When sodium tetrathiotantalate (Na<sub>3</sub>TaS<sub>4</sub>) (P-43m) is calculated with PBEsol, the volume per atom is 40.5 Å^3/atom.
As measured, unstrained AlSb (F-43m) has a volume of 28.86 Å³/atom (diffraction). We ran CHGNet 0.3.0 (machine-learned potential) on wurtzite aluminum antimonide (+0.8% (0001) biaxial strain) and found that its volume per atom is 30.2 Å^3/atom.
When Mo1 O12 W3 (P4mm) is calculated with PET-OMat-S (machine-learned potential), the volume per atom is 14.3 Å^3/atom.
We ran PBE on O6 Si2 Ti1 (C222) and found that its volume per atom is 16.0 Å^3/atom.
We ran SevenNet-0 (machine-learned potential) on Ge1 Si2 Sn1 (Cm) and found that its volume per atom is 24.6 Å^3/atom.
When cubic perovskite CaNbO3 (Pm-3m) is calculated with PBE, the volume per atom is 13.0 Å^3/atom.
When Ti2IrPdSi4 (Pm) (-3% biaxial strain in the (001) plane) is calculated with PBE, the volume per atom is 14.6 Å^3/atom.
We ran PBE on F1 Hg2 P1 (R3m) and found that its volume per atom is 24.7 Å^3/atom.
Experiment gives Cs2LiYCl6 (Fm-3m) a volume of 28.82 Å³/atom (diffraction). When elpasolite Cs2LiYCl6 (Fm-3m) is calculated with PBE, the volume per atom is 29.9 Å^3/atom.
We ran r2SCAN on C2 N3 Nb2 W3 (P-6m2) (-2% (0001) biaxial strain) and found that its volume per atom is 10.3 Å^3/atom.
When As1 O1 Sb1 Zn1 (P4/nmm) is calculated with LDA, the volume per atom is 16.5 Å^3/atom.
We ran r2SCAN on Bi2 In2 Pd3 (C2/m) and found that its volume per atom is 22.1 Å^3/atom.
As measured, unstrained WC (P-6m2) has a volume of 10.32 Å³/atom (diffraction). We ran PBEsol on tungsten carbide (WC) (Cmcm) (uniaxially strained by -3.6% along [100]) and found that its volume per atom is 10.9 Å^3/atom.
When Nb1 W1 (Cmmm) (pressure: 6 GPa) is calculated with PET-OMat-S (machine-learned potential), the volume per atom is 16.7 Å^3/atom.
We ran SevenNet-0 (machine-learned potential) on Ga5 In1 N6 (Cm) (-1% (001) biaxial strain) and found that its volume per atom is 12.3 Å^3/atom.
When perovskite rubidium manganese fluoride (Pm-3m) is calculated with PBEsol, the volume per atom is 14.9 Å^3/atom.
We ran r²SCAN+D3(BJ) on AlB3N4 (Imm2) (at 1 GPa) and found that its volume per atom is 10.0 Å^3/atom.
We ran PET-MAD-S 1.6 (machine-learned potential) on Lu3 Ru2 (P6<sub>3</sub>/m) and found that its volume per atom is 22.1 Å^3/atom.
When O4 Ta1 Ti1 (Cmmm) (pressure: 15 GPa) is calculated with SevenNet-0 (machine-learned potential), the volume per atom is 10.8 Å^3/atom.
We ran MACE-MPA-0 (machine-learned potential) on Ge1 O2 Si1 Sr6 (Pmma) (Pmma configuration, 33% heteroatomic pairs) and found that its volume per atom is 25.7 Å^3/atom.
We ran LDA on RuCo2PtSi8 (P4/mmm) and found that its volume per atom is 13.7 Å^3/atom.
When Ce1 S6 Sr2 W1 (P4/mmm) is calculated with PBEsol, the volume per atom is 24.4 Å^3/atom.
We ran GFN1-xTB (tight binding) on Ge4 Si3 Sn1 (R3m) and found that its volume per atom is 24.2 Å^3/atom.
When Cu2 Se4 Ti1 Zn1 (I-42m) is calculated with PBEsol, the volume per atom is 21.5 Å^3/atom.
We ran PBEsol on Bi2 In3 Sb1 (Pmm2) (+2% (001) biaxial strain) and found that its volume per atom is 29.0 Å^3/atom.
We ran PET-OMAD-S (machine-learned potential) on NbWAl10 (R-3) and found that its volume per atom is 15.5 Å^3/atom.
When Al2 P1 Sb1 (R3m) (+1% (0001) biaxial strain) is calculated with r²SCAN+rVV10, the volume per atom is 25.0 Å^3/atom.
In experiments on WO2 (P21/c), the volume is 11.09 Å³/atom (diffraction). We ran r2SCAN on rutile tungsten dioxide (P4<sub>2</sub>/mnm) and found that its volume per atom is 11.1 Å^3/atom.
When ScTaSbP (P-6m2) (+2.4% uniaxial strain along [0001]) is calculated with PET-MAD-S 1.6 (machine-learned potential), the volume per atom is 20.2 Å^3/atom.
We ran PBE on Ag1 Al1 Co1 (P3m1) and found that its volume per atom is 14.5 Å^3/atom.
Measurements on unstrained Ga (Cmce) find a volume of 19.59 Å³/atom (diffraction). We ran BLYP on α-gallium (-4.5% (001) biaxial strain) and found that its volume per atom is 21.8 Å^3/atom.
We ran LDA on Br3 Cl3 Cs2 Ge2 (Cm) and found that its volume per atom is 29.3 Å^3/atom.